Simulation summary

When PbZrO3 (P4mm) is calculated with GGA-PBEsol, the ΔEf is -2.54 eV per atom.
We ran GGA-PBE on HgInGaTe4 (I-4, #82) (+2.25% biaxial strain in the (001) plane) and found that its calculated bandgap is 0.59 eV.
When LiAl3 (I4/mmm, #139) is calculated with GGA-PBE, the density of states within about 0.2 eV of the Fermi energy is 0.345 states/eV per atom, the average vF is 10.68 10⁵ m/s, the modulus of rigidity (Hill average) is 35.51 GPa, the Young's modulus E in the Hill approximation is 89.56 GPa, the elastic tensor component C11 is 122.4 GPa and the elastic tensor component C12 is 26.33 GPa.
When WO3 (Pm-3m) (+1% biaxial strain in the (001) plane) is calculated with GGA-PBE, the cell volume per atom is 14.4 Å³/atom. When unstrained WO3 (P21/c) is measured, the volume is 13.22 Å³/atom (diffraction).
When D03 Fe3Si (at 5 GPa) is calculated with GGA-PBEsol, the cell volume per atom is 10.5 Å³/atom. In the lab, Fe3Si (Fm-3m) at ambient pressure shows a volume of 11.34 Å³/atom (diffraction).
We ran MACE-MPA-0+D3(BJ) (machine-learned potential) on ordered Mg0.2Zn0.8S (R3m, #160) (remark: without LO-TO splitting) and found that its highest phonon wavenumber at q = 0 (without LO–TO splitting) is 384 cm-1.
When TlBi (Pm-3m, #221) (at 1.5 GPa) is calculated with revPBE+D3(BJ), the cell volume per atom is 28.6 Å³/atom.
We ran GGA-PBEsol on Mg2InAl3O8 (R-3m, #166) (-4.5% biaxial strain in the (10-10) plane, other dimensions held) and found that its nearest-neighbor distance averaged over all atoms is 1.893 Å, its distance from oxygen to the closest atom in its first coordination shell is 1.861 Å and its longest center-to-vertex distance in the O coordination polyhedron is 2.074 Å.
When Zn2GaAl3O8 (Cm, #8) (+3% uniaxial strain along [010]) is calculated with DFT-LDA, the average electron effective mass is 0.30 mₑ.
When ScCu2InO4 (C2/m) (+1% biaxial strain in the (010) plane) is calculated with PBEsol+U (remark: doubtful), the harmonic average of the effective mass of holes over crystal directions is 3.304 mₑ.
When ordered In0.5Ga0.5S (I4/mcm, #140) (started as I4/mcm) is calculated with HSE06@PBE, the calculated bandgap is 0.46 eV.
When bulk Janus 3R-MoSSe (-2% uniaxial strain along [11-20]) is calculated with r²SCAN, the calculated bandgap is 0.79 eV. As measured, MoSSe (P3m1) has an optical gap of 1.68 eV (film, 1 layer, photoluminescence).
We ran DFT-LDA on CdInAlO4 (R3m, #160) and found that its ΔEf is -2.11 eV per atom.
We ran DFT-LDA on a nanosheet of NbWTe4 and found that its unit-cell edge length a is 3.512 Å, its lattice constant b is 6.084 Å, its nearest-neighbor distance averaged over all atoms is 2.717 Å, its thickness excluding van der Waals radii is 3.828 Å, its distance from tungsten to the closest atom in its first coordination shell is 2.698 Å and its longest center-to-vertex distance in the W coordination polyhedron is 2.724 Å.
When δ′-Ti2N (-2.4% biaxial strain in the (001) plane) is calculated with GGA-PBEsol, the cell volume per atom is 11.9 Å³/atom. Experimentally, unstrained Ti2N (I41/amd) has a volume of 12.58 Å³/atom (diffraction).
We ran r²SCAN on cubic BAs (F-43m, #216) and found that its cell volume per atom is 13.7 Å³/atom. In the lab, it shows a volume of 13.63 Å³/atom (diffraction).